{"compound": "GaFe", "space_group": "P6/mmm", "method": "TM", "magnetic moment [μ_B/atom]": 0.9}
{"compound": "MnCo", "space_group": "Pm-3m", "system": "+2.4% biaxial strain in the (110) plane", "method": "r2SCAN", "magnetic moment [μ_B/atom]": 2.0}
{"compound": "InCdMoF₆", "space_group": "P312", "method": "r²SCAN+rVV10", "remark": "doubtful: it relaxed to a cell whose proportions differ from the given one's by over 8%", "magnetic moment [μ_B/atom]": 0.3}
{"compound": "AlNiCoNb", "space_group": "F4̄3m", "system": "uniaxial strain ∥ [111]: -1%", "method": "HSE06", "magnetic moment [μ_B/atom]": 0.6}
{"compound": "FeCa₂O₂F₂", "space_group": "I4/mmm", "method": "PBEsol+SOC", "magnetic moment [μ_B/atom]": 0.5}
{"compound": "Ni₃CoMn₂Sc₂", "space_group": "Fmmm", "method": "r2SCAN", "magnetic moment [μ_B/atom]": 1.2}
{"compound": "Fr2RhF5", "space_group": "P4/mmm", "system": "-2% biaxial strain in the (001) plane", "method": "LDA", "magnetic moment [μ_B/atom]": 0.0}
{"compound": "Ni₂AuTa", "space_group": "I4/mmm", "system": "with the lattice vectors of TaRhNi₂", "method": "PBEsol", "magnetic moment [μ_B/atom]": 0.0}
{"compound": "Pd₇Co", "space_group": "I4/mmm", "method": "PBEsol", "magnetic moment [μ_B/atom]": 0.5}
{"compound": "chromium ditelluride", "space_group": "Pa3̄", "method": "TM", "magnetic moment [μ_B/atom]": 0.8, "observed": "CrTe2 (P-3m1): saturation moment per atom 0.5667 μB"}
{"compound": "AuCuBa₂O₄", "space_group": "P4/mmm", "system": "(100)-plane biaxial strain: -1%", "method": "LDA", "magnetic moment [μ_B/atom]": 0.0}
{"compound": "AlNiCo₂", "space_group": "P4/mmm", "system": "P = 6 GPa", "method": "PBEsol", "magnetic moment [μ_B/atom]": 0.7}
{"compound": "SnCuAgTi", "space_group": "F4̄3m", "system": "with the lattice vectors of TiRhCuSn", "method": "vdW-DF2", "remark": "doubtful", "magnetic moment [μ_B/atom]": 0.0}
{"compound": "NiSr₂BaSi₂O₈", "space_group": "P3̄m1", "method": "PBEsol+U+SOC", "magnetic moment [μ_B/atom]": 0.1}
{"compound": "GaNi₂Fe₂", "space_group": "R3̄m", "system": "with the lattice vectors of Fe₂Ni₂Al", "method": "HSE12s", "magnetic moment [μ_B/atom]": 1.7}
{"compound": "Ag₃Ti", "space_group": "I4/mmm", "method": "HSE06", "magnetic moment [μ_B/atom]": 0.3}
{"compound": "Mo₆WCo", "space_group": "C2/m", "method": "r2SCAN", "remark": "not the ground state", "magnetic moment [μ_B/atom]": 0.3}
{"compound": "Ni2InF8", "space_group": "C2/m", "method": "HSE06", "remark": "not the ground state", "magnetic moment [μ_B/atom]": 0.3}
{"compound": "Ba3FeBi2O9", "space_group": "P-3m1", "system": "+2.25% shear strain between [11-20] and [1-100]", "method": "r2SCAN", "magnetic moment [μ_B/atom]": 0.3}
{"compound": "Ni₆Co₂FeMn", "space_group": "Pm", "method": "HSE06", "remark": "doubtful: the cell isn't fully relaxed", "magnetic moment [μ_B/atom]": 1.7}
{"compound": "EuTi2Ir2", "space_group": "I4/mmm", "method": "r²SCAN+SOC", "magnetic moment [μ_B/atom]": 1.5}
{"compound": "BiPtEr", "space_group": "F4̄3m", "system": "(001)-plane biaxial strain: -2%", "method": "PBEsol", "magnetic moment [μ_B/atom]": 0.9}
{"compound": "IrNiCu", "space_group": "P3m1", "system": "on the lattice of CoNiCu", "method": "PBEsol", "magnetic moment [μ_B/atom]": 0.2}
{"compound": "Nb10FeRe", "space_group": "I4/mmm", "method": "r2SCAN", "magnetic moment [μ_B/atom]": 0.0}
{"compound": "FeMnLa₂O₆", "space_group": "R3̄", "method": "HSE06", "magnetic moment [μ_B/atom]": 0.7}
{"compound": "RuFeRb₂O₆", "space_group": "R3m", "method": "TPSS", "magnetic moment [μ_B/atom]": 0.2}
{"compound": "Hg₂CeSr", "space_group": "P4/mmm", "method": "HISS", "magnetic moment [μ_B/atom]": 0.3}
{"compound": "vanadium diselenide", "space_group": "P6₃mc", "method": "rVV10", "magnetic moment [μ_B/atom]": 0.3}
{"compound": "Ga₂Mn₂YC", "space_group": "P4/mmm", "system": "uniaxial strain ∥ [100]: -3%", "method": "HISS", "magnetic moment [μ_B/atom]": 1.0}
{"compound": "SnRhCo₂Y₂", "space_group": "C2/m", "method": "vdW-DF-cx", "magnetic moment [μ_B/atom]": 0.1}
{"compound": "Fe2Co", "space_group": "I4/mmm", "system": "at 8 GPa", "method": "HSE06", "magnetic moment [μ_B/atom]": 2.6}
{"compound": "Zn₃V", "space_group": "Fm3̄m", "method": "AM05", "magnetic moment [μ_B/atom]": 0.5}